Computed values

CsRbFe₄As₄ [Cmmm], -3.6% biaxial strain in the (100) plane, other dimensions held by PBEsol -> net spin moment 0.32 Bohr magnetons per atom
Ti₂CrCN₂ [P3̄m1] by r2SCAN+rVV10 -> net spin moment 0.41 Bohr magnetons per atom
VWO5 [I4mm], on the lattice of HfWO5 by PBEsol -> net spin moment 0.13 Bohr magnetons per atom
MoReTe₄ [P6̄m2] by TPSS -> net spin moment 0.12 Bohr magnetons per atom
Fe₂RuPd₂Ni₃ [Pmm2], +1.5% biaxial strain in the (010) plane by PBEsol -> net spin moment 1.18 Bohr magnetons per atom
TbLaTe₆, atomically thin sheet, +0.8% biaxial strain in its plane by PBEsol -> net spin moment 0.76 Bohr magnetons per atom
Li₃Fe₃PdO₈ [R3̄m], -1.6% biaxial strain in the (0001) plane by AM05+U -> net spin moment 1.00 Bohr magnetons per atom
MnNi₂ [I4/mmm] by rev-vdW-DF2 (remark: not the ground state; doubtful) -> net spin moment 0.30 Bohr magnetons per atom
theophrastite (H₂NiO₂) by r2SCAN+rVV10 -> net spin moment 0.40 Bohr magnetons per atom
NbMnCoTl [F4̄3m] by PBEsol (remark: not the ground state) -> net spin moment 0.61 Bohr magnetons per atom
Cr2I2ClBr3, sheet, -0.5% biaxial strain in its plane by r2SCAN -> net spin moment 0.75 Bohr magnetons per atom
AgCu₂Co [P6̄m2] by PBE -> net spin moment 0.42 Bohr magnetons per atom
MnCoPt₃Ni₃ [P4̄m2], -2.25% biaxial strain in the (001) plane by r2SCAN -> net spin moment 0.18 Bohr magnetons per atom
NiFe [P4mm] by r2SCAN -> net spin moment 1.73 Bohr magnetons per atom; vs experiment: NiFe (alloy, Fm-3m): saturation moment per atom = 1.64 μB (magnetic induction)
VCo₂ [P3̄m1] by revTPSS -> net spin moment 0.58 Bohr magnetons per atom
L12 Ni3Pt [Pm-3m] by TPSS -> net spin moment 0.63 Bohr magnetons per atom; vs experiment: saturation moment per atom = 0.415 μB (Cu3Au type, 0 K, ordered state)
awaruite (Ni₃Fe), +3% biaxial strain in the (001) plane by PBEsol -> net spin moment 1.18 Bohr magnetons per atom; vs experiment: unstrained Ni3Fe (Cu3Au type, Pm-3m): saturation moment per atom = 1.2 μB (ordered, approximate)
MnFeNi₆ [P4/mmm], +0.8% biaxial strain in the (001) plane by LDA -> net spin moment 1.09 Bohr magnetons per atom
GdNiSi₃ [P2/m] by PBE+U -> net spin moment 0.00 Bohr magnetons per atom
MgCuO₂ [Cm] by PBE -> net spin moment 0.25 Bohr magnetons per atom
CaCu2VF8 [I-4] by PBE+U -> net spin moment 0.08 Bohr magnetons per atom
VWS₂Se₂ [P6̄m2] by PBE+D3(BJ) -> net spin moment 0.11 Bohr magnetons per atom
AgCuCo2F6 [P21/m] by r2SCAN -> net spin moment 0.00 Bohr magnetons per atom
Mn₂STe [P3m1] by optB88-vdW -> net spin moment 0.00 Bohr magnetons per atom
VWMo₂S₈ [P3m1], on the lattice of NbWMo2S8 by PBE+D3(BJ) -> net spin moment 0.07 Bohr magnetons per atom
CoNiSi₂ [Pmm2], -1.5% uniaxial strain along [001] by PBE -> net spin moment 0.07 Bohr magnetons per atom
NiO₈Cl₂, atomically thin sheet, +0.5% biaxial strain in its plane by PBEsol+U -> net spin moment 0.18 Bohr magnetons per atom
Ag2Co2O3 [P21/c] by r2SCAN -> net spin moment 0.00 Bohr magnetons per atom
Li₂MnMo₃O₈ [P6₃mc] by PBE -> net spin moment 0.36 Bohr magnetons per atom
Li₄NbCu₃O₈ [C2/m] by HSEsol -> net spin moment 0.25 Bohr magnetons per atom
Cr₃Si [Fm3̄m] by PBE (remark: doubtful) -> net spin moment 0.46 Bohr magnetons per atom
MnFe₂Pt₃Ni₆ [Pmm2], +4.5% shear strain between [001] and [100] by PBE -> net spin moment 1.21 Bohr magnetons per atom